Q: What does HSE06 give for the (001) surface plane of beta-bismuth(III) arsenate (8.7 Å film)?
A: The electron affinity (EA) is 4.15 eV.

Q: What does LDA give for the (110) surface plane of cubic cadmium(II) fluoride (9.5 Å film)?
A: The electron affinity (EA) is 5.12 eV.
As measured, CdF2 (fluorite, Fm-3m) has an electron affinity of 4 eV (single crystal, photoemission yield).

Q: What does r2SCAN give for the (11-20) surface plane of Ga2BSbAs2 [No. 156] (7.8 Å film)?
A: The ionization potential (IP) is 5.08 eV.

Q: What does PBE give for Tl6TeO6 [R-3]?
A: The volume per atom is 23.5 Å3/atom.

Task: estimate the LDA result for the (100) surface plane of magnesium metasilicate [No. 12] (15.5 Å film).
Answer: ionization potential (IP) 6.78 eV

Q: What does PBEsol give for the (11-20) surface plane of CoFe [No. 187] (7.3 Å film)?
A: The surface energy is 2.62 J/m².

Q: What does PBE give for the (11-20) surface plane of indium(III) nitride (7.2 Å film)?
A: The electron affinity (EA) is 4.82 eV.
Experimentally, InN (P63mc) has an electron affinity of 5.8 eV (approximate).

Task: estimate the LDA result for diamond (carbon).
Answer: bulk modulus 463 GPa
In experiments on it, the bulk modulus is 443 GPa (diamond).

Q: What does PBE give for ZrWC [P3m1]?
A: The ΔHf is -0.38 eV atom⁻¹.

Task: estimate the PBE0@PBE result for a sheet of HfNCl [Pmmn] (1 layer).
Answer: calculated direct band gap 4.042 eV
Measurements on bulk HfNCl (R-3m) find a smallest direct gap of 4.0 eV (powder, optical spectroscopy).

Task: estimate the PBEsol result for a Bi substitutional on Te in PtSeTe [No. 156] (1 in 9).
Answer: N(E) within ~0.4 eV of EF 0.311 states/eV per atom

Task: estimate the PBE result for a Ta substitutional on Hf (site 1 of 2) in Hf3ZrO8 [No. 115] (8.33% Ta).
Answer: total spin moment ms of the cell 0.998 μ_B and max. atomic spin moment ms 0.685 μ_B

Q: What does PBE+D3(BJ) give for a neutral Sb-site vacancy (site 1 of 2) in Sb4Se3Te3 [No. 2] (30-atom cell)?
A: The calculated HOMO-LUMO energy gap ΔEHL is 0.000 eV.

Task: estimate the PBEsol result for the (11-20) surface of GeSiC [P3m1] (10.0 Å film).
Answer: electron affinity (EA) 4.46 eV

Q: What does PBE give for the (101) surface plane of CoNiSi4 [No. 123] (6.2 Å film)?
A: The E_vac − EF is 5.07 eV.

Task: estimate the HSE06@PBE result for the (010) surface plane of Si3GeSn2 [No. 44] (8.3 Å film, hydrogen-capped).
Answer: electron affinity (EA) 3.41 eV

Q: What does PBEsol give for the (101) surface plane of SrNi2Ge2 [No. 139] (3.8 Å film)?
A: The surface energy is 1.16 J/m².

Q: What does HSE06 give for the (110) surface plane of gallium antimonide (6.5 Å film)?
A: The electron affinity (EA) is 4.55 eV.
In the lab, it shows an electron affinity of 4.06 eV (single crystal, (110) face, photoelectric threshold minus gap).

Task: estimate the r2SCAN result for Be2YN2Br [No. 187].
Answer: length of lattice vector a 3.154 Å and c 8.717 Å

Task: estimate the HSEsol result for a (110) film of Ge2N2O (about 9 Å thick, with As for the outermost N).
Answer: ionization potential (IP) 5.96 eV

Task: estimate the PBEsol result for the (110) surface of ScTaFe [Fmmm] (9.0 Å film) (remark: doubtful).
Answer: E_vac − EF 3.75 eV

Task: estimate the PBE+D3(BJ) result for a nanosheet of Bi4S3Te3 [No. 8] (1 layer).
Answer: energy of cleavage 0.44 J/m²

Task: estimate the PBE result for a N substitutional on O (site 3 of 8) in silicon dioxide [No. 5] (6.25% N).
Answer: length of lattice vector a 7.708 Å, lattice constant b 12.09 Å, c 4.965 Å, average distance from the dopant site to its 2 nearest neighbors 1.702 Å and relative variation of the volume per atom 0.694 %

Task: estimate the PBE+D3(BJ) result for NbWS4 [No. 8].
Answer: length of lattice vector a 11.93 Å, lattice constant b 3.232 Å, c 5.616 Å, ρ 6.293 g/cm^3, average distance from each atom to its closest neighbor 2.418 Å and interaxial angle β in the conventional cell 99.18 degrees

Q: What does SCAN give for a neutral W-site vacancy in TaWMoP3 [No. 156] (24-atom cell)?
A: The N(E) within ~0.4 eV of EF is 0.368 states/eV per atom.

Q: What does PBE give for IrSnO4 [No. 65]?
A: The ΔHf is -1.13 eV atom⁻¹.

Q: What does PBE give for the (110) surface plane of CuZnSn [No. 69] (4.5 Å film)?
A: The N(E) within ~0.2 eV of EF is 0.573 states/eV per atom.

Task: estimate the HSEsol result for H2CrO2 [Cmc21] (remark: not the ground state).
Answer: max. atomic spin moment ms 3.068 μ_B

Task: estimate the PBEsol result for a (111)-cut slab of gold (about 12 Å thick, with Ag for the outermost Au).
Answer: E_vac − EF 4.71 eV

Task: estimate the RPBE result for sodium ferrite [No. 166].
Answer: N(E) within ~0.2 eV of EF 0.678 states/eV per atom, average Fermi velocity 0.544 10⁵ m/s, electron spin polarization in an energy window around EF -100 % and max. atomic spin moment ms 0.857 μ_B
As measured, NaFeO2 (β, Pna21) has an ordered moment of 4.2 μB (for Fe, 290 K).

Q: What does PBEsol give for the (001) surface plane of rutile vanadium dioxide [No. 136] (4.1 Å film)?
A: The calculated E_gap is 0.00 eV.
Experiment gives bulk VO2 (phase not stated) a band gap of 0.6 eV (insulating phase).

Q: What does PBEsol give for WMoAl10 [No. 149]?
A: The N(E) within ~0.4 eV of EF is 0.186 states/eV per atom.